Simulation summary

Fe9PtPd2 [No. 164]
functional: PBEsol+SOC
net magnetic moment μ: 2.04 μB/atom

TaNb4Fe [No. 12]
functional: GGA-PBEsol
net magnetic moment μ: 0.02 μB/atom

NbCr2Se2S4 [No. 8]
functional: rev-vdW-DF2
net magnetic moment μ: 0.52 μB/atom

Pt4Ni4Ga [I4/mmm], (100) surface, 7.8 Å film
functional: GAM
remark: doubtful
net magnetic moment μ: 0.38 μB/atom

(001)-oriented CaCo4In6 surface [No. 121], slab thickness = 14.3 Å
functional: r²SCAN
net magnetic moment μ: 0.59 μB/atom

LuCoH3 [Cmcm], (100) surface, 5.3 Å film
functional: r2SCAN+rVV10
net magnetic moment μ: 0.28 μB/atom

Co2PdPtNi5 [Cm]
functional: PBEsol+SOC
net magnetic moment μ: 0.84 μB/atom

Mn2Ge [I4/mmm]
functional: PBEsol+SOC
net magnetic moment μ: 1.28 μB/atom

MnBe5Te6 [No. 8]
functional: DFT-LDA
net magnetic moment μ: 0.42 μB/atom

MnNi2Al3, film with its surfaces parallel to the (110) planes, thickness of about 8 Å, with substitution of the outermost Al by Ga
functional: r²SCAN
net magnetic moment μ: 0.49 μB/atom

Pd2Rh2Ni [No. 8]
functional: GGA-PBEsol
net magnetic moment μ: 0.17 μB/atom

TiVO4 [Imm2], (010) surface, 5.6 Å film
functional: SOGGA
net magnetic moment μ: 0.14 μB/atom

Rb2ReBr6 [Fm-3m]
functional: r²SCAN
remark: not the ground state
net magnetic moment μ: 0.33 μB/atom

H2CoO2 [P-3m1], sheet, 2 layers
functional: rev-vdW-DF2
net magnetic moment μ: 0.60 μB/atom

Co3Cu4 [R3m]
functional: r²SCAN
net magnetic moment μ: 0.77 μB/atom

Li-aegirine (LiFeSi2O6) [No. 15]
functional: r2SCAN+rVV10
remark: not the ground state
net magnetic moment μ: 0.50 μB/atom

CoPt3Ni2 [No. 65]
functional: PBEsol+SOC
net magnetic moment μ: 0.66 μB/atom

(11-20)-oriented CsYMnBr6 surface [No. 149], slab thickness = 14.0 Å
functional: r²SCAN
net magnetic moment μ: 0.56 μB/atom

MnCu2Ge [No. 63]
functional: HSE
net magnetic moment μ: 1.03 μB/atom
observed: MnCu2Ge (tetragonal): saturation moment per atom = 0.71 μB (printed as average moment per Mn atom)

TiMnFePt [F-43m]
functional: optPBE-vdW
net magnetic moment μ: 1.24 μB/atom

(10-10)-oriented hexagonal UPt3 surface, slab thickness = 9.8 Å
functional: optB86b-vdW+SOC
net magnetic moment μ: 0.20 μB/atom

(100)-oriented CoPtCu surface [No. 107], slab thickness = 10.6 Å
functional: r²SCAN
net magnetic moment μ: 0.76 μB/atom

(11-20)-oriented CoAg2Al2 surface [No. 160], slab thickness = 5.6 Å
functional: GGA-PBEsol
net magnetic moment μ: 0.25 μB/atom

Mn3Co2, film with its surfaces parallel to the (001) planes, ~9 Å slab cut parallel to {11-21} of the hexagonal parent structure, with Fe occupying the outermost Co sites
functional: GGA-PBEsol
remark: doubtful
net magnetic moment μ: 0.48 μB/atom

UBiTe [No. 129]
functional: GGA-PBEsol
net magnetic moment μ: 0.90 μB/atom
observed: saturation moment per atom = 0.7333 μB (single crystal, along c, 2 K, VSM magnetisation against field)

U2Ir2In [No. 127]
functional: r²SCAN
net magnetic moment μ: 0.70 μB/atom

GdVO4, film with its surfaces parallel to the (100) planes, thickness ≈ 7 Å
functional: GGA-PBEsol
net magnetic moment μ: 1.17 μB/atom

(10-10)-oriented AgCuF6 surface [No. 148], slab thickness = 4.5 Å
functional: HSE
net magnetic moment μ: 0.00 μB/atom

Rb2RuCl5Br [I4mm], (100) surface, 3.5 Å film
functional: HSE
net magnetic moment μ: 0.22 μB/atom

MnCoB2 [Pmc21]
functional: GGA-PBEsol
net magnetic moment μ: 0.48 μB/atom
observed: Co0.5Mn0.5B (alloy, Pnma): saturation moment per atom = 0.4245 μB (VSM)

Tl2ReBr6 [No. 12], 2D sheet, 2L
functional: HSE
remark: not the ground state
net magnetic moment μ: 0.33 μB/atom

(010)-oriented FeGaGe surface [No. 70], slab thickness = 4.3 Å
functional: r²SCAN
net magnetic moment μ: 0.89 μB/atom